Benchmark for C4H12N6O4S2 (C2/c)

Volume
- calculated, r2SCAN+rVV10: 9.47 Å³/atom
- lab: 10.26 Å³/atom (293 K, diffraction)